Computed values

- pyrite-type SiP2 in Pa-3: rev-vdW-DF2 lattice constant a 5.738 Å [observed: a = 5.707 Å (298 K, diffraction)]
- zincblende MnS: r2SCAN+rVV10 (remark: without LO-TO splitting) highest zone-center phonon 292 cm-1 [observed: MnS (rock salt, Fm-3m): highest zone-centre phonon 185 cm⁻¹ (infrared reflectance)]